{"formula": "Sc2HfAg", "sg": "P4/mmm", "xc": "r²SCAN", "formation energy [eV per atom]": -0.10}
{"formula": "Hf2Se3", "sg": "C2/c", "xc": "r²SCAN", "states at the Fermi level per eV per atom of its element (Hf 5d)": 0.79, "states at the Fermi level per eV per atom of its element (Se 4p)": 0.12}
{"formula": "Ba4SrSn3O12", "sg": "Im-3m", "xc": "r²SCAN", "magnetisation [T]": 0.075, "spin polarisation at Fermi level [%]": -100}
{"formula": "K2NpF8", "sg": "I4/mmm", "xc": "r2SCAN+U", "sizes of spin moments (with spin-orbit coupling, Np) [μB]": 0.86, "net spin moment (with spin-orbit coupling) [μB per formula unit]": 0.90}
{"formula": "FeRu6Ga5", "sg": "Cmmm", "xc": "r²SCAN", "volume [Å³ per atom]": 13.4}
{"formula": "delafossite AgAlO2", "sg": "R-3m", "xc": "GW (G0W0@r2SCAN)", "theoretical band gap [eV]": 2.95, "lab value": "band gap 3.2 eV (3-layer polytype, powder, diffuse reflectance)"}
{"formula": "ordered Zr0.5Ti0.5S2", "sg": "C2/m", "xc": "r2SCAN+rVV10 shifted to the HSE06 gap", "refractive index at 589 nm (perpendicular to the bc plane)": 3.68, "refractive index at 589 nm (along b)": 4.19, "refractive index at 589 nm (along c)": 4.26}
{"formula": "C17H16OS", "sg": "P-1", "xc": "r2SCAN+rVV10", "elastic constant (C24) [GPa]": -1.2, "elastic constant (C25) [GPa]": 0.9, "elastic constant (C26) [GPa]": -1.1, "elastic constant (C34) [GPa]": 3.7, "elastic constant (C35) [GPa]": -2.3, "elastic constant (C36) [GPa]": -0.6}